We ran r²SCAN on Rh3Ti2Hf (P4/mmm, no. 123) and found that its calculated SOC-corrected band gap is 0.00 eV. We ran r2SCAN+rVV10 on CaAg2Na2Cl6 (C2/m, no. 12) and found that its electric field gradient Vzz at Ca is -0.85 ×10²¹ V/m², its EFG asymmetry (Ca) is 0.79, its magnitude of CQ(Ca) is 0.842 MHz and its highest nuclear quadrupole resonance frequency of calcium is 0.168 MHz. When MgLaB12 (P4/mmm, no. 123) is calculated with r²SCAN, the average interband ε₂ between 800 and 2500 nm is 5.4. When Mn2B2C10O11Br2 (C2/c, no. 15) is calculated with r2SCAN+rVV10, the energy above hull (E_hull) is 537 meV per atom, the cohesive energy is 5.64 eV/atom and the density ρ is 2.31 g/cm3. We ran r²SCAN on ZnAu2Mg2 (Immm, no. 71) and found that its total DOS at the Fermi energy calculated with SOC is 0.34 per eV per atom. We ran r2SCAN+rVV10 on zinc tin diarsenide (ZnSnAs2) (P-4m2, no. 115) and found that its me* is 0.03 m_0. We ran r²SCAN on Ga3Ag3Sr (P21/m, no. 11) and found that its electric field gradient Vzz at Sr is -1.23 ×10²¹ V/m², its EFG asymmetry (Sr) is 0.94, its magnitude of CQ(Sr) is 9.05 MHz and its highest nuclear quadrupole resonance frequency of strontium is 1.39 MHz. When Pt2IrMg8 (C2/m, no. 12) is calculated with r²SCAN, the total DOS at the Fermi energy calculated with SOC is 0.35 per eV per atom and the atomization energy per atom with SOC is 3.27 eV/atom. When Au11NiBa (C2/m, no. 12) is calculated with r²SCAN, the Bader volume averaged over Ba sites is 22.9 Å^3, the Bader volume averaged over Ni sites is 11.7 Å^3 and the Bader volume averaged over Au sites is 19.5 Å^3. We ran r2SCAN + spin-orbit coupling on BaP (P-62m, no. 189) and found that its magnitude of the valence-band spin splitting is 0.00 meV and its conduction-band spin splitting Δc is 0.00 meV. When K5CsAt6 (C2/m, no. 12) is calculated with r2SCAN+rVV10, the occupation n_5p per Cs atom is 6.0, the occupied Cs 5p band center relative to the valence band maximum is -7.23 eV, the occupation n_3p per K atom is 6.0, the occupied K 3p band center relative to the valence band maximum is -12.70 eV, the occupation n_6p per At atom is 5.7 and the occupied At 6p band center relative to the valence band maximum is -0.60 eV. We ran r²SCAN on ScCoRhSn (F-43m) and found that its calculated band gap is 0.0 eV. When InLiRb2As2 (Ibam, no. 72) is calculated with r2SCAN+rVV10, the occupation n_4p per Rb atom is 6.0, the occupied Rb 4p band center relative to the valence band maximum is -12.01 eV, the occupation n_5s per In atom is 1.0, the occupied In 5s band center relative to the valence band maximum is -5.64 eV, the occupation n_5p per In atom is 1.8 and the occupation n_4s per As atom is 1.7. When sodium zinc orthophosphate (NaZnPO4) (P21/c, no. 14) is calculated with r²SCAN, the cell volume per atom is 14 Å^3/atom. Experiment gives NaZnPO4 (P21/c) a volume of 12.75 Å³/atom (diffraction). When Pt3Gd7 (P63mc, no. 186) is calculated with r²SCAN, the saturation magnetic polarisation Js is 2.32 T and the spin polarisation at the Fermi level is -5 %. We ran r2SCAN+rVV10 on C14H40N6O16 (P-1) and found that its nearest-neighbour H–O distance is 0.97 Å, its nearest-neighbour H–N distance is 1.03 Å, its nearest-neighbour C–H distance is 1.09 Å and its nearest-neighbour C–O distance is 1.24 Å.